InGa3Te3Se in P3m1, +1.5% biaxial strain in the (0001) plane by HLE17 => calculated energy gap 0.63 eV
Rh4TiIn3 in P4/mmm by HSE06 => calculated energy gap 0.00 eV
SnSi5N8 in Pm by r2SCAN => calculated energy gap 3.54 eV
CuNi2Ru in P-6m2 by HSE06 => calculated energy gap 0.00 eV
SnLiP in P63mc by optPBE-vdW => calculated energy gap 0.00 eV
SrSc2ZrO6 in P-3m1 by HSE06 => calculated energy gap 4.79 eV
chalcopyrite MgSiAs2, at 2 GPa by HSE06 => calculated energy gap 1.72 eV; vs expt.: MgSiAs2 (I-42d) at ambient pressure: band gap 1.83 eV
Hg2ZnCd3Se6 in P1 by HSE06 => calculated energy gap 0.99 eV